DFT results

With DFT (LDA), we obtain for rock salt Al0.83Sc0.17N whose anion sites are 6.25% O and whose cation sites are 2.08% vacant, the vacancies compensating the O (σ = 0, single SQS configuration, Al39Sc8N45O3) (remark: not checked against measurements) a lattice constant a of 4.094 Å.
With DFT (LDA), we obtain for Ba-doped polar orthorhombic ZrO2 (Pca2₁) with Ba on 3.12% of cation sites and charge-compensating vacancies on 1.56% of O sites ((001)-oriented film at +3% biaxial strain, single Zr31BaO63 special quasirandom structure) (remark: not checked against measurements) a lattice constant a of 5.389 Å, a lattice constant b of 5.168 Å and a lattice constant c of 4.963 Å.
Calculations on wurtzite-type Al0.67Sc0.33N with zinc substituted on 4.17% and silicon on 4.17% of the cation sites (σ = 0, single SQS configuration, Al28Sc16Si2Zn2N48) with DFT (LDA) (remark: not checked against measurements) yield a lattice constant a of 3.239 Å and a lattice constant c of 4.940 Å.
With DFT (LDA), we obtain for wurtzite-type AlN with magnesium substituted on 4.17% and titanium on 4.17% of the cation sites (σ = 0, single SQS configuration, Al44Mg2Ti2N48) (remark: not checked against measurements) a lattice constant a of 3.108 Å and a lattice constant c of 4.948 Å.
With DFT-PBEsol, we obtain for InNbS2 [P-6m2] a lattice constant a of 3.279 Å and a lattice constant c of 8.633 Å.
Measurements on B2Ir2Sr (Fddd) find a = 10.723 Å (on the paper's own axes). With DFT-r2SCAN, we obtain for B2Ir2Sr [Fddd] (lattice constants ordered as a < b < c) a lattice constant a of 6.072 Å, a lattice constant b of 9.416 Å and a lattice constant c of 10.695 Å.
Calculations on ZB AlN containing 4.17% magnesium and 4.17% zirconium (cation basis) (σ = 0, single SQS configuration, Al44Mg2Zr2N48) with r2SCAN+rVV10 (remark: not checked against measurements) yield a lattice constant a of 4.405 Å.
With DFT-PBEsol, we obtain for wurtzite Al0.75Sc0.25N with Mg on 8.33% of the cation sites and Zr on 8.33% of the cation sites (stress-free, one quasi-random Al28Sc12Zr4Mg4N48 cell) (remark: not checked against measurements) a lattice constant a of 3.311 Å and a lattice constant c of 4.961 Å.
With DFT-PBEsol, we obtain for rutile TiO2 with 3 Si for Ti in 8 formula units (one quasi-random cell, stress-free, space group P-1, the ideal rutile cell's axes a ≤ b) (remark: not checked against measurements; functionals give different space groups) a lattice constant a of 4.490 Å, a lattice constant b of 4.496 Å, a lattice constant c of 2.841 Å, a volume per formula unit of 28.67 Å³ and a largest deviation of a cell angle from 90° of 1.3 degrees.
With DFT-PBEsol, we obtain for rutile TiO2 with 2 B for Ti and 1 O vacancy in 12 formula units (lowest arrangement found, stress-free, space group P1, the ideal rutile cell's axes a ≤ b) (remark: not checked against measurements; the rutile cell is partly reconstructed; the rutile cell can't hold a distortion that may lower it) a lattice constant a of 4.532 Å, a lattice constant b of 4.675 Å, a lattice constant c of 2.899 Å, a volume per formula unit of 30.71 Å³ and a largest deviation of a cell angle from 90° of 0.6 degrees.
Experiment gives Cu2Sb (P4/nmm) a = 3.97, c = 6.07 Å (γ (C38)). With DFT-PBEsol, we obtain for Cu2Sb [P4/nmm] a lattice constant a of 3.9593 Å and a lattice constant c of 6.0397 Å.
Calculations on perovskite-type BaSnO3 ((001)-oriented film under -3% biaxial strain, space group I4/mcm, pseudocubic setting with a ≤ b) with DFT (LDA) (remark: not checked against measurements) yield a lattice constant a of 3.963 Å, a lattice constant b of 3.963 Å, a lattice constant c of 4.195 Å, a volume per formula unit of 65.87 Å³ and a mean bond angle at the anions that join octahedra of 169.7 degrees.
With DFT-HSE06, we obtain for Pca2_1 HfO2:(Al,Y) with 6.25% Al and 6.25% Y on the cation sublattice and 3.12% charge-compensating V_O on the O sublattice (σ = 0, single SQS configuration, Hf28Al2Y2O62) (remark: not checked against measurements; the polar phase is strongly distorted) a lattice constant a of 5.220 Å, a lattice constant b of 5.062 Å and a lattice constant c of 5.067 Å.
Measurements on Au2ZrIn (Fm-3m) find a = 6.73 Å (diffraction). With DFT-PBEsol, we obtain for Heusler Au2ZrIn [Fm-3m] a lattice constant a of 6.719 Å.
With DFT-PBEsol, we obtain for Y-substituted wurtzite Ga0.75Sc0.25N (16.7% cation-site substitution) (σ = 0, single SQS configuration, Ga28Sc12Y8N48) (remark: not checked against measurements) a lattice constant a of 3.391 Å and a lattice constant c of 5.188 Å.
Calculations on Sb-substituted wurtzite AlN (4.17% cation-site substitution) (σ = 0, single SQS configuration, Al46Sb2N48) with DFT-HSE06 (remark: not checked against measurements) yield a lattice constant a of 3.119 Å and a lattice constant c of 5.044 Å.
Calculations on perovskite-type SrTiO3 ((001)-oriented film under -3% biaxial strain, space group I4cm, pseudocubic setting with a ≤ b) with DFT-PBEsol (remark: not checked against measurements) yield a lattice constant a of 3.776 Å, a lattice constant b of 3.776 Å, a lattice constant c of 4.033 Å, a volume per formula unit of 57.50 Å³ and a mean bond angle at the anions that join octahedra of 167.0 degrees.
With DFT-PBEsol, we obtain for wurtzite AlN with Mg on 25% of the cation sites and Ta on 12.5% of the cation sites ((0001) film at -3% biaxial strain, one quasi-random Al30Mg12Ta6N48 cell) (remark: not checked against measurements) a lattice constant a of 3.130 Å and a lattice constant c of 5.192 Å.
In the lab, LuRh (Pm-3m) shows a = 3.334 Å (CsCl type, 298 K). Calculations on B2 LuRh with RPBE yield a lattice constant a of 3.393 Å.
With r2SCAN+rVV10, we obtain for Sc-doped polar orthorhombic ZrO2 (Pca2₁) with Sc on 6.25% of cation sites and charge-compensating vacancies on 1.56% of O sites (σ = 0, single SQS configuration, Zr30Sc2O63) (remark: not checked against measurements) a lattice constant a of 5.260 Å, a lattice constant b of 5.060 Å and a lattice constant c of 5.094 Å.
With r2SCAN+rVV10, we obtain for Y-substituted wurtzite GaN (4.17% cation-site substitution) (σ = 0, single SQS configuration, Ga46Y2N48) (remark: not checked against measurements) a lattice constant a of 3.202 Å and a lattice constant c of 5.199 Å.
In the lab, LuPd (Pm-3m) shows a = 3.415 Å (diffraction). Calculations on CsCl-type LuPd [Pm-3m] with RPBE yield a lattice constant a of 3.484 Å.
Calculations on B1-phase ZnO with Mg occupying 16.7% of cation sites (σ = 0, single SQS configuration, Zn40Mg8O48) with r2SCAN+rVV10 (remark: not checked against measurements) yield a lattice constant a of 4.245 Å.
With DFT-HSE06, we obtain for polar orthorhombic (Pca21) HfO2 with Y on 3.12% of the cation sites, Sc on 3.12% of the cation sites and compensating vacancies on 1.56% of the O sites (stress-free, one quasi-random Hf30YScO63 cell) (remark: not checked against measurements) a lattice constant a of 5.247 Å, a lattice constant b of 5.044 Å and a lattice constant c of 5.082 Å.